Calculated properties

1. orthorhombic Bi2Cs3Y (space group Ibam, no. 72): r2SCAN+rVV10 cell volume per atom 51.3 A^3/atom
2. cubic Ca8N4Pd (space group F-43m, no. 216): DFT (r2SCAN) cell volume per atom 22.5 A^3/atom
3. trigonal Br6InMgRb (space group P-31c, no. 163): r2SCAN+rVV10 cell volume per atom 34.4 A^3/atom
4. monoclinic Al3Mn4 (space group C2/m, no. 12): DFT (r2SCAN) cell volume per atom 14.4 A^3/atom
5. tetragonal BiSbSrZn (space group I4/mmm, no. 139): r2SCAN+rVV10 cell volume per atom 28.4 A^3/atom
6. orthorhombic IrNb6W (space group Amm2, no. 38): DFT (r2SCAN) cell volume per atom 17.1 A^3/atom
7. SrAl3 (space group P63/mmc): DFT (r2SCAN) cell volume per atom 22.0 A^3/atom
8. orthorhombic Cs2SnZn (space group Cmcm, no. 63): DFT (r2SCAN) cell volume per atom 44.1 A^3/atom
9. cubic Ag3LaO12Ti4 (space group Im-3, no. 204): DFT (r2SCAN) cell volume per atom 11.2 A^3/atom
10. Bi3TaO7 (space group C2221): DFT (r2SCAN) cell volume per atom 14.9 A^3/atom
11. Hf3Mn2Fe (space group P4/mmm): DFT (r2SCAN) cell volume per atom 16.6 A^3/atom
12. KInTi2O6 (space group C2/c): DFT (r2SCAN) cell volume per atom 14.4 A^3/atom
13. cubic Co2O4Zn (space group Fd-3m, no. 227): r2SCAN+U cell volume per atom 9.4 A^3/atom
14. cubic AgCu4Ti (space group F-43m, no. 216): DFT (r2SCAN) cell volume per atom 13.2 A^3/atom
15. Mg2SnN (space group P63/mmc): DFT (r2SCAN) cell volume per atom 16.9 A^3/atom
16. Sc7Pt2Se2 (space group Imm2): DFT (r2SCAN) cell volume per atom 20.7 A^3/atom
17. CoNiZnAl (space group F-43m): DFT (r2SCAN) cell volume per atom 11.7 A^3/atom
18. tetragonal PbPu2Ru (space group P4/mmm, no. 123): DFT (r2SCAN) cell volume per atom 24.1 A^3/atom
19. cubic K4Np3O12Sc (space group Im-3m, no. 229): DFT (r2SCAN) cell volume per atom 14.9 A^3/atom
20. monoclinic PbS4SiSr (space group P2_1/m, no. 11): r2SCAN+rVV10 cell volume per atom 24.1 A^3/atom
21. rhombohedral Cr3Sn2V3 (space group R32, no. 155): DFT (r2SCAN) cell volume per atom 16.3 A^3/atom
22. LaPt (space group Pnma): DFT (r2SCAN) cell volume per atom 25.3 A^3/atom
23. orthorhombic Br4Cs2Zn (space group Pnma, no. 62): r2SCAN+rVV10 cell volume per atom 36.8 A^3/atom; vs lab value: volume = 38.24 Å³/atom (diffraction)
24. orthorhombic CdK2Sn (space group Cmcm, no. 63): DFT (r2SCAN) cell volume per atom 37.8 A^3/atom
25. monoclinic F8Sr2U (space group C2/m, no. 12): r2SCAN+U cell volume per atom 13.8 A^3/atom
26. monoclinic AgCeCl6Tl2 (space group P2_1/c, no. 14): r2SCAN+U cell volume per atom 29.7 A^3/atom
27. tetragonal Rh5Sc4Ta (space group P4/mmm, no. 123): DFT (r2SCAN) cell volume per atom 16.5 A^3/atom
28. Pt9AuGa2 (space group P4/mmm): DFT (r2SCAN) cell volume per atom 15.2 A^3/atom
29. hexagonal H3Tb: DFT (r2SCAN) cell volume per atom 9.7 A^3/atom
30. orthorhombic CuScSe2 (space group Pnma, no. 62): DFT (r2SCAN) cell volume per atom 20.8 A^3/atom
31. monoclinic CeLi2PaSe4 (space group P2/m, no. 10): DFT (r2SCAN) cell volume per atom 24.6 A^3/atom
32. monoclinic Br12Pb5Sn (space group C2/m, no. 12): r2SCAN+rVV10 cell volume per atom 34.9 A^3/atom